Computed values

| Crystal | System | Theory | Result | expt. |
|---|---|---|---|---|
| rocksalt TmSb | - | TM | volume 28.9 A^3/atom | volume 29.65 Å³/atom (diffraction) |
| B2 TiBe | neutral titanium antisite on the beryllium site (TiBe), 64-site supercell, μ_Be at the Be-rich limit | DFT-r2SCAN | E_f 2.03 eV | - |